Crystal	Symmetry	Case	Method	Volume [Å³ per atom]	experimental value
IrO2	P42/mnm	-	PBEsol	10.5	volume 10.68 Å³/atom (diffraction)
Mg$_3$N$_2$	P6$_3$/mmc, no. 194	-1.5% biaxial strain in the (0001) plane	SG4	12.2	-
β-Ga$_2$O$_3$	C2/m, no. 12	+2.4% biaxial strain in the (100) plane	r²SCAN	10.7	unstrained Ga2O3 (C2/m): volume 10.44 Å³/atom (273 K, diffraction)
CsICl$_2$	P6$_3$/mmc, no. 194	-	r²SCAN	53.5	CsICl2 (R-3m): volume 35.27 Å³/atom (diffraction)
ordered In$_{0.25}$Al$_{0.75}$P	P$\bar{4}$m2, no. 115	-	PBEsol	21.6	-
Mg$_5$ZnO$_6$	P$\bar{6}$m2, no. 187	+2% biaxial strain in the (11-20) plane	rigid-ion Morse (force field)	11.4	-
InGaZnO$_4$	R3m, no. 160	-	LDA	11.4	-
Rb2Li2ThO4	C2/m	-	MACE-MPA-0 (machine-learned potential)	17.6	-
PtS	P42/m	-4.5% uniaxial strain along [110]	PET-MAD-S 1.6 (machine-learned potential)	17.0	unstrained PtS (P42/mmc): volume 18.36 Å³/atom (diffraction)
TiGaO$_3$	R$\bar{3}$, no. 148	-	PBEsol	10.1	-
MgAg$_2$SiTe$_4$	I$\bar{4}$2m, no. 121	-2% biaxial strain in the (100) plane	r²SCAN	30.9	-
SrAg$_2$Te$_2$	P$\bar{3}$m1, no. 164	-	PBEsol	28.0	-
Nb$_2$PdSi$_2$	Immm, no. 71	-	PET-OMAD-S (machine-learned potential)	15.0	-
Au2In2BiSb	P-4m2	+1% biaxial strain in the (001) plane	r²SCAN	26.0	-
Ca2Ga4Se3S5	Pm	-	PBEsol	22.5	-
Sc$_4$InSnC$_2$	P$\bar{6}$m2, no. 187	-	r2SCAN+SOC	18.4	-